Calculated properties

| compound | space group | functional | remark | result | experiment |
|---|---|---|---|---|---|
| Cr2S3O12 | R-3 | AM05 | - | calculated band gap 1.60 eV | - |
| Mo2Zr Laves phase | - | r2SCAN+rVV10 | - | isotropic shear modulus 61.8 GPa; isotropic Young's modulus 168 GPa; isotropic Poisson's ratio 0.360; elastic constant C11 271 GPa; elastic constant C12 164 GPa; elastic constant C13 164 GPa | shear modulus = 66.1 GPa (longitudinal and transverse sound velocities) |
| vacancy-ordered double perovskite SnCs2I6 | - | HSE06, corrected for spin-orbit coupling | - | energy of formation -1.02 eV per atom | - |
| CrBr3 | R-3 | r2SCANh | without LO-TO splitting | top optical phonon 309 cm⁻¹ | highest zone-centre phonon = 278 cm⁻¹ (rhombohedral BiI3 type, single crystal, Raman spectroscopy) |
| PbO-type FeSe | - | BLYP | it relaxed far from the starting structure | spin moment of Fe 2.31 μB | - |
| stannite SnZnCu2Se4 | - | vdW-DF2 | without LO-TO splitting | top optical phonon 191 cm⁻¹ | SnZnCu2Se4 (I-4): highest zone-centre phonon = 236 cm⁻¹ (powder, Raman) |
| chalcopyrite SnCdAs2 | - | r2SCAN0 | - | lattice constant a 6.107 Å; lattice constant c 11.934 Å | a = 6.092 Å (chalcopyrite, X-ray diffraction) |
| Tl2TeI6 | P21/c | PBE+D3 | - | energy of formation -0.38 eV per atom | - |